Simulation summary

When a two-dimensional crystal of BaSnO2 is calculated with MACE-MPA-0 (machine-learned potential), the mean 2D Young's modulus is 28.46 N/m.
When tetragonal MnFePtNi (P4mm, no. 99) is calculated with GGA-PBEsol, the ΔE_f is -0.09 eV per atom.
When B2 RuTa is calculated with PW91, the V/N is 16.0 Å³/atom. Measurements on it find a volume of 16.19 Å³/atom (diffraction).
When hexagonal Ni6BSn2 (P-62m, no. 189) is calculated with MACE-MPA-0 (machine-learned potential), the frequency of the lowest Γ-point optical mode (negative values denote imaginary frequencies) is 86.09 1/cm.
When orthorhombic Ti2SiGe (Pmmm, no. 47) ((001) in-plane biaxial strain of +1%) is calculated with GGA-PBE, the density of electronic states g(E) within roughly 0.2 eV on either side of the Fermi level is 0.601 states/eV per atom, the E_strain is 1.544 meV atom⁻¹ and the mean in-plane stress σ_∥ (positive = tensile) is 1.518 GPa.
We ran DFT-LDA on rhombohedral Ag2SiTeO6 (R3, no. 146) ((0001) in-plane biaxial strain of +1.2%) (remark: doubtful) and found that its E_strain is 2.883 meV atom⁻¹.
We ran GGA-PBEsol on monoclinic GeSi3O8 (C2, no. 5) ((001) in-plane biaxial strain of -1.6%) and found that its V/N is 14.3 Å³/atom.
We ran PET-OMAD-S (machine-learned potential) on rhombohedral Al4As3Sb (R3m, no. 160) and found that its V/N is 24.4 Å³/atom.